RhCu5 [C2/m] was studied in r²SCAN, where its volume per atom equals 12.0 Å3/atom.
Fe2Co7Ni3 [Cm] was studied in PBEsol, where its volume per atom equals 10.5 Å3/atom.
C10H12P2O8S2 [P-1] was studied in r²SCAN+D3(BJ), where its volume per atom equals 11.2 Å3/atom.
Within rVV10, C11H20N2O3 [P1] (at 2 GPa) (remark: doubtful: the cell isn't fully relaxed) is found to have a volume per atom of 7.4 Å3/atom. Experimentally, C11H20N2O3 (P1) at ambient pressure has a volume of 8.64 Å³/atom (298 K, diffraction).
Within MACE-MPA-0 (machine-learned potential), MgNi2Si2 [Cmcm] is found to have a volume per atom of 14.3 Å3/atom.
Y3Sc3C2 [C2/m] (C2/m order with 50% unlike pairs) was studied in SevenNet-l3i5 (machine-learned potential), where its volume per atom equals 22.6 Å3/atom.
HfCo2NiSi5 [P3m1] (+1.6% uniaxial strain parallel to [0001]) was studied in SOGGA, where its volume per atom equals 13.7 Å3/atom.
Ta2CrZn [P4/mmm] was studied in HSE06, where its volume per atom equals 15.3 Å3/atom.
ordered Cd0.5Zn0.5Te [Pna2_1] (-2.4% uniaxial strain parallel to [001]) was studied in r²SCAN, where its volume per atom equals 31.4 Å3/atom.
Within PBEsol, Pd5AuAgIn5 [Cm] (+1% isotropic strain within the (100) plane) is found to have a volume per atom of 20.2 Å3/atom.
Within PET-OMat-S+D3(BJ) (machine-learned potential), alpha-As2Te3 is found to have a volume per atom of 27.5 Å3/atom. In experiments on it, the volume is 28.45 Å³/atom (diffraction).
bcc SF6 (4 GPa) was studied in HSE06+D3 (remark: doubtful: the pseudopotential, basis or grid may have caused an error), where its volume per atom equals 11.6 Å3/atom. Experimentally, SF6 (C2/m) at ambient pressure has a volume of 12.64 Å³/atom (diffraction).